Calculated properties

With rMS-RPBEl, we obtain for the Zr-Pd-In compound ZrPd2In [Fm-3m] a formation energy of -0.76 eV/atom. Calculations on the Ir-Pt-Ni compound IrPt4Ni3 [I4/mmm] with AM05 (remark: doubtful: it includes the strain energy of another functional's geometry) yield a formation energy of -0.03 eV/atom. Calculations on the V-Mn compound V2Mn [I4/mmm] with LDA yield a formation energy of -0.26 eV/atom. With PBEsol, we obtain for zirconium aluminum boride (Zr5Al2B3) [R-3m] a formation energy of -0.37 eV/atom. With SevenNet-l3i5 (machine-learned potential), we obtain for BeHg4Se3Te2 [Imm2] a formation energy of -0.23 eV/atom. Calculations on titanium iron rhodium germanide (TiFeRhGe) [F-43m] with RPA@PBEsol (remark: doubtful: it includes the strain energy of another functional's geometry) yield a formation energy of -0.54 eV/atom. Calculations on the Ba-Ag-Ga compound BaAgGa3 [I4mm] with PBEsol yield a formation energy of -0.41 eV/atom. Calculations on D0a Cu3Ti with r2SCAN yield a formation energy of -0.10 eV/atom. With HSE06, we obtain for vanadium tantalum oxide (VTaO4) [P2/c] a formation energy of -2.91 eV/atom. With WC, we obtain for tantalum palladium antimonide (TaPd6Sb) [P4/mmm] (remark: doubtful: it includes the strain energy of another functional's geometry) a formation energy of -0.42 eV/atom. In the lab, MgS (Fm-3m) shows a formation enthalpy of -346 kJ/mol, or -1.793 eV/atom (298.15 K). Calculations on magnesium sulfide (MgS) [P6_3mc] (initial space group P63mc) with PBEsol yield a formation energy of -1.42 eV/atom. Calculations on titanium tungsten ruthenium nitride (Ti2WRuN4) [P-6m2] with r2SCAN yield a formation energy of -0.80 eV/atom. Calculations on HgSiSe [P2_1/m] with LDA (remark: doubtful: it includes the strain energy of another functional's geometry) yield a formation energy of -0.02 eV/atom. Calculations on Cu2HgSiSeTe3 [P1] with HSE06 (remark: doubtful: it includes the strain energy of another functional's geometry) yield a formation energy of -0.18 eV/atom. In experiments on Pt2Al3 (P-3m1), the formation enthalpy is -475 kJ/mol (quoted from the de Boer and Pretorius compilations). Calculations on the Pt-Al compound Pt2Al3 [P-3m1] with RPA@r²SCAN (remark: doubtful: it includes the strain energy of another functional's geometry) yield a formation energy of -1.03 eV/atom. With PBEsol, we obtain for palladium cobalt silicide (Pd6CoSi7) [P4/mmm] a formation energy of -0.37 eV/atom. Calculations on ordered FrNa0.5Li0.5S [P-4m2] with PBEsol yield a formation energy of -1.08 eV/atom. Calculations on Sn3SeTe2 [P-3m1] with r2SCAN (remark: doubtful: it includes the strain energy of another functional's geometry) yield a formation energy of -0.30 eV/atom. With LDA, we obtain for vanadium titanium zirconium nitride (VTi5ZrN7) [R3m] (remark: doubtful: it includes the strain energy of another functional's geometry) a formation energy of -2.28 eV/atom. Calculations on UPd2Pb2 [I4/mmm] with PBEsol yield a formation energy of 0.20 eV/atom. Calculations on Hf2Co2SiGe3 [Amm2] with r2SCAN yield a formation energy of -0.32 eV/atom. Calculations on potassium barium mercury antimonide (KBaHgSb) [P-43m] with LDA (remark: doubtful: it includes the strain energy of another functional's geometry) yield a formation energy of -0.65 eV/atom. Calculations on Rb2HfClBr5 [I4mm] with PBEsol yield a formation energy of -1.83 eV/atom. With r2SCAN, we obtain for the Mg-Rh-Ga compound Mg2Rh2Ga3 [C2/m] a formation energy of -0.57 eV/atom. With AM05, we obtain for lithium lanthanum telluride (LiLaTe2) [R-3m] a formation energy of -1.35 eV/atom. With RPA@r²SCAN, we obtain for CoTeCl [C2/m] a formation energy of -0.46 eV/atom. With WC, we obtain for ordered HgS0.25Se0.25Te0.5 [Ama2] (remark: doubtful: it includes the strain energy of another functional's geometry) a formation energy of -0.21 eV/atom. With HSE06, we obtain for vanadium zinc carbide (V5ZnC2) [Immm] a formation energy of -0.46 eV/atom. With r²SCAN+D3(BJ), we obtain for C8H6IN [P-1] a formation energy of 0.00 eV/atom. Calculations on the Y-Pt-Sn compound YPt2Sn2 [I4/mmm] with WC (remark: doubtful: it includes the strain energy of another functional's geometry) yield a formation energy of -0.60 eV/atom. Calculations on tetradymite-type Sb2SeTe2 with SCAN+rVV10 yield a formation energy of -0.16 eV/atom. Calculations on the V-Ru-Co-In compound VRuCoIn [P4mm] with r2SCAN yield a formation energy of -0.18 eV/atom.